First-principles data

Calculations on layered perovskite Na2La2Ti3O10 with r2SCAN meta-GGA yield a volume of 12.4 Å^3/atom. When Na2La2Ti3O10 (I4/mmm) is measured, the volume is 12.36 Å³/atom (diffraction).

With r2SCAN meta-GGA, we obtain for Ta2Co3IrGa2 [P-4m2] a volumetric mass density of 13.23 g/cc, a decomposition energy ΔEd (compound minus competing phases) of 8 meV per atom, an atomization energy per atom of 5.80 eV per atom and a total DOS at the Fermi energy of 0.18 per eV per atom.

With DD-r2SCANH with spin-orbit coupling, we obtain for NaAgAl2(CO3)2(OH)4 [No. 12] an offset of the lowest direct gap above the band gap computed with DD-r²SCANH of 0.17 eV.

Calculations on sodium hexafluoroniobate [No. 148] with r2SCAN meta-GGA yield a volume of 16.5 Å^3/atom.

Calculations on HgTi15O32 [No. 2] with r2SCANh yield a volumetric mass density of 4.66 g/cc and a decomposition energy ΔEd (compound minus competing phases) of 74 meV per atom.

With r2SCAN meta-GGA, we obtain for the (010) face of Mn3Os2Si [No. 71] a surface energy per unit area of 2.37 J m⁻².

Calculations on Au2Ti4N3 [R-3m] (no spin) with r2SCAN meta-GGA yield an enthalpy of formation of -1.43 eV per atom.

Calculations on the (101) face of LiCaCd(BF4)F4 [No. 119] with r2SCAN meta-GGA yield a surface energy per unit area of 0.56 J m⁻².

Calculations on Pd4Te [No. 43] with r2SCAN meta-GGA yield an enthalpy of formation of -0.19 eV per atom.

With r2SCAN meta-GGA, we obtain for Rb4U5O15 [No. 123] a volumetric mass density of 7.39 g/cc, a decomposition energy ΔEd (compound minus competing phases) of 19 meV per atom and an atomization energy per atom of 6.22 eV per atom.

Calculations on Mn3V2O10 [No. 12] with r2SCAN+rVV10 yield a B0 of 44 GPa.

With r2SCAN meta-GGA, we obtain for Fe35Ga2Al7Si26 [No. 148] an enthalpy of formation of -0.26 eV per atom.

Calculations on ordered Sr2Ca3O13P3 [No. 2] with r2SCAN meta-GGA yield a magnetic moment of 0.00 μB per atom.

With r2SCAN meta-GGA, we obtain for Ag3Ta4S8 [No. 186] a volume of 19.1 Å^3/atom.

With r2SCANh, we obtain for Ca7PtGa16Se16S16 [P2] a volumetric mass density of 4.19 g/cc and a decomposition energy ΔEd (compound minus competing phases) of 43 meV per atom.

With HSE06 hybrid DFT, we obtain for Ac3Au3Sb4 [No. 220] a calculated Eg (direct) of 1.01 eV and a calculated energy gap including spin-orbit interaction of 0.76 eV.

With r2SCAN+rVV10, we obtain for La5Te3 [No. 193] an elongation of the equilibrium crystal habit of 1.04, a flatness of the crystal's equilibrium form of 1, a fraction of the Wulff shape covered by the predominant {hkl} family of 42 %, an average surface energy of the equilibrium crystal shape of 0.86 J m⁻², an energy of formation of a 5 nm nanocrystal of -1.122 eV per atom and a particle sphericity from the Wulff construction of 0.96.

With rev-vdW-DF2, we obtain for BaH2S4 [No. 4] a sliding barrier ΔE_slide of 12.66 meV/Å^2 and an energy barrier for interlayer sliding at the more resistant gap if two exist of 12.66 meV/Å^2.

With r2SCAN meta-GGA, we obtain for the (0001) face of ScHBr2 [No. 194] a surface energy per unit area of 0.03 J m⁻².

Calculations on InTa2S4 [No. 25] with r2SCAN meta-GGA yield a volume of 22.2 Å^3/atom.

With r2SCAN meta-GGA, we obtain for Nb2CoSi2 [No. 71] a shear modulus G of 137 GPa and a Young's modulus of 340 GPa.

Calculations on Hf2BSb [No. 194] with r2SCAN meta-GGA yield an enthalpy of formation of -0.71 eV per atom.

With r2SCAN+rVV10, we obtain for Nb2TeSe3I4 [No. 2] an enthalpy of formation of -0.62 eV per atom.

With r2SCAN meta-GGA, we obtain for KB21H18 [No. 176] a magnetic moment of 0.00 μB per atom.

Calculations on BiIn2S4 [No. 74] with HSE06 with spin-orbit coupling yield a calculated band gap of 0.00 eV.

With r2SCAN meta-GGA, we obtain for the (0001) face of Zr5Cd2PbB8 [No. 156] a surface energy per unit area of 0.37 J m⁻².

With r2SCAN meta-GGA, we obtain for Pd3Pt3Sn2 [No. 194] a magnetic moment of 0.00 μB per atom.

Calculations on TiTaW2 [No. 225] with r2SCAN meta-GGA yield a B0 of 224 GPa.

With HSE06 hybrid DFT, we obtain for barium copper sulfur fluoride [No. 129] a calculated Eg (direct) of 2.76 eV and a calculated energy gap including spin-orbit interaction of 2.76 eV. Experiment gives it a band gap of 3.2 eV (298 K, bulk sample, undoped) and an optical gap of 3.2 eV (at about 300 K).

With r2SCAN+U, we obtain for Mg8ZnMo15O32 [No. 8] a shear modulus G of 45 GPa and a Young's modulus of 124 GPa.

Calculations on La47Ni15ZnC [No. 8] with r2SCAN meta-GGA (remark: the magnetic order is undecided) yield a magnetic moment of 0.07 μB per atom.

Calculations on Si(SO4)2 [No. 58] with HSE06 hybrid DFT yield a minimum vertical separation between the two lowest conduction bands near the CBM (HSE06, up to 5 eV) of 2.66 eV.